Benchmark for C6H14F4HfN2O2 (C2/c)

Volume. Calculations give 9.1 Å³/atom with r²SCAN+rVV10. Measurements give 9.73 Å³/atom (100 K, diffraction).